{"formula": "CdHg4SeTe4", "sg": "Imm2", "xc": "r²SCAN", "first-shell Cd bond distance (max.) [Å]": 2.850}
{"formula": "Co3Bi", "sg": "I4/mmm", "xc": "PBEsol", "B_0 [GPa]": 175}
{"formula": "AgSbTe2", "sg": "Cmmm", "xc": "LDA", "remark": "doubtful: it includes the strain energy of another functional's geometry", "ΔH_f [eV/atom]": 0.01, "expt.": "AgSbTe2 (Fm-3m): formation enthalpy -44.5 kJ/mol (298 K, EMF)"}
{"formula": "Cu2AuGaSe4", "sg": "I-42m", "case": "-2% biaxial strain in the (100) plane", "xc": "PET-OMat-S (machine-learned potential)", "atomic volume [Å^3/atom]": 22.7}
{"formula": "LaBiAl2O6", "sg": "P-3m1", "xc": "PBEsol", "orientationally averaged effective hole mass (harmonic average) [m_0]": 1.913, "median energy of optical transitions [eV]": 7.491}
{"formula": "Fe2PdCo6", "sg": "C2/m", "xc": "SevenNet-0 (machine-learned potential)", "ΔH_f [eV/atom]": -0.04}
{"formula": "MnCo4Ga3", "sg": "P4/mmm", "xc": "PBEsol", "density of electronic states g(E) within roughly 0.2 eV on either side of the Fermi level [states/eV per atom]": 0.582, "spin polarization near E_F [%]": 48.19, "largest local spin magnetic moment μ_spin [Bohr magnetons]": 2.788}
{"formula": "Sn2Pb3Se3Te2", "sg": "R-3m", "xc": "r²SCAN", "ρ [g/cm³]": 7.325, "mean nearest-neighbor separation [Å]": 3.112, "lattice parameter a [Å]": 4.425, "cell length c [Å]": 54.19, "average Pb-site bond length (6 nearest neighbors) [Å]": 3.187}
{"formula": "C7H3F2P", "sg": "P21/m", "xc": "HISS+SOC", "calculated band-gap energy [eV]": 3.68}
{"formula": "Re4CrSi3", "sg": "I4/mcm", "xc": "SG4", "atomic volume [Å^3/atom]": 13.0}
{"formula": "Ba2In2O5", "sg": "Ima2", "xc": "HLE17", "calculated band-gap energy [eV]": 1.87, "expt.": "optical gap 2.94 eV (at an unstated temperature, by diffuse reflectance spectroscopy, on a polycrystal)"}
{"formula": "Co2PdSiO4", "sg": "Fmm2", "case": "+1.5% biaxial strain in the (001) plane", "xc": "mBEEF", "net spin moment [μB per atom]": 0.75}
{"formula": "Zn2CrS4", "sg": "Fmm2", "xc": "HSE06", "net spin moment [μB per atom]": 0.29}
{"formula": "Hf2Nb3WN6", "sg": "Amm2", "xc": "r²SCAN", "ΔH_f [eV/atom]": -1.27}
{"formula": "Tl2NiCl5", "sg": "I4mm", "xc": "HISS", "remark": "without LO-TO splitting", "top zone-centre optical mode [cm⁻¹]": 383}
{"formula": "TlVF8", "sg": "Amm2", "case": "uniaxial strain ∥ [001]: -1%", "xc": "BEEF-vdW", "calculated band-gap energy [eV]": 1.82}